Compound, Symmetry, Case, measured, Theory, Remark, Highest optical phonon frequency at Γ [cm⁻¹]
rhombohedral MgSnBr6, "R-3, #148", "+3% biaxial strain in the (0001) plane, other dimensions held", -, r²SCAN, without LO-TO splitting, 211
cubic LiHfIrSn, "F-43m, #216", -, -, DFT-LDA, without LO-TO splitting, 402
trigonal CrSe2, "P-3m1, #164", -, -, r²SCAN+rVV10, without LO-TO splitting, 261
tetragonal ordered GaP0.2As0.8, "I-4m2, #119", +0.8% biaxial strain in the (001) plane, -, r²SCAN, without LO-TO splitting, 353
tetragonal V5RhSi2, "P-4m2, #115", -, -, GGA-PBEsol, without LO-TO splitting, 390
tetragonal ordered Mg0.2Cd0.8O, "I4/m, #87", -2% biaxial strain in the (100) plane, -, HSE, without LO-TO splitting, 468
triclinic GaBr2I, "P-1, #2", at 6 GPa, -, rVV10, without LO-TO splitting, 305
Al3GaP3As, Pmm2, -, -, r²SCAN+D3(BJ)-ATM, without LO-TO splitting, 452
half-Heusler ZrPdGe, -, -, -, GGA-PBEsol, without LO-TO splitting, 220
cubic BaSrZnAg, "F-43m, #216", -, -, PET-OMat-S (machine-learned potential), without LO-TO splitting, 101
rhombohedral CaMnF6, "R-3m, #166", on the lattice of SrMnF6, -, r²SCAN, without LO-TO splitting, 614
Cd3HgTe4, Pm, -, -, GGA-PBEsol, without LO-TO splitting, 152
orthorhombic Cs2TlCl3, "Immm, #71", -, -, MACE-MPA-0 (machine-learned potential), without LO-TO splitting, 119
tetragonal BNbO4, "I4_1/amd, #141", -, -, r²SCAN, without LO-TO splitting, 985
Cs2SnF6, P-3m1, -, -, GGA-PBEsol, doubtful: two programs disagree under PBEsol; without LO-TO splitting, 535
tetragonal La2MnO4, "I4/mmm, #139", -, -, r²SCAN, not the ground state; without LO-TO splitting, 464
rhombohedral Al7As3Sb4, "R3m, #160", -, -, PET-MAD-S 1.6+D3(BJ) (machine-learned potential), without LO-TO splitting, 376
monoclinic Ca3NbO4, "P2/c, #13", on the lattice of Ca3VO4, -, r²SCAN, without LO-TO splitting, 493
AgCuZnSiSe4, I-4, "+1% biaxial strain in the (100) plane, other dimensions held", -, HSE, without LO-TO splitting, 409
trigonal ordered Sn0.0625Ge0.75Si0.1875, "P3m1, #156", -3% biaxial strain in the (0001) plane, -, PET-MAD-S 1.6 (machine-learned potential), without LO-TO splitting, 413
rhombohedral PbSc2RuO6, "R3, #146", -, -, SevenNet-l3i5 (machine-learned potential), without LO-TO splitting, 575
tetragonal GaB2N2P, "I-4m2, #119", at 9 GPa, -, GGA-PBEsol, without LO-TO splitting, 960
cubic NaLi2As, "Fm-3m, #225", -, -, PET-OMat-S (machine-learned potential), without LO-TO splitting, 317
Mo3W3Pt2, R32, -, -, GGA-PBEsol, without LO-TO splitting, 266
trigonal In3NAs2, "P3m1, #156", -, -, DFT-LDA, without LO-TO splitting, 497
Gd2BiO2, I4/mmm, "+2% biaxial strain in the (001) plane, other dimensions held", -, r²SCAN, without LO-TO splitting, 481
hexagonal AlB2, "P6/mmm, #191", -1.2% uniaxial strain along [11-20], "unstrained AlB2 (hexagonal AlB2-type, P6/mmm): highest zone-centre phonon = 980 cm⁻¹ (Raman scattering)", SG4, without LO-TO splitting, 1025
trigonal Ni2AuSn2, "P3m1, #156", at 3 GPa, -, r²SCAN, without LO-TO splitting, 248
tetragonal Mg2Hf2Zr, "I4/mmm, #139", -, -, PET-OMAD-S (machine-learned potential), without LO-TO splitting, 242
Ta2FeCoPt4, Cmmm, -, -, GGA-PBEsol, without LO-TO splitting, 236
orthorhombic SrAgAsO4, "Cmcm, #63", on the lattice of CaAgAsO4, -, r²SCAN, without LO-TO splitting, 885
Mg2ScPb, P4/mmm, -, -, r²SCAN, without LO-TO splitting, 259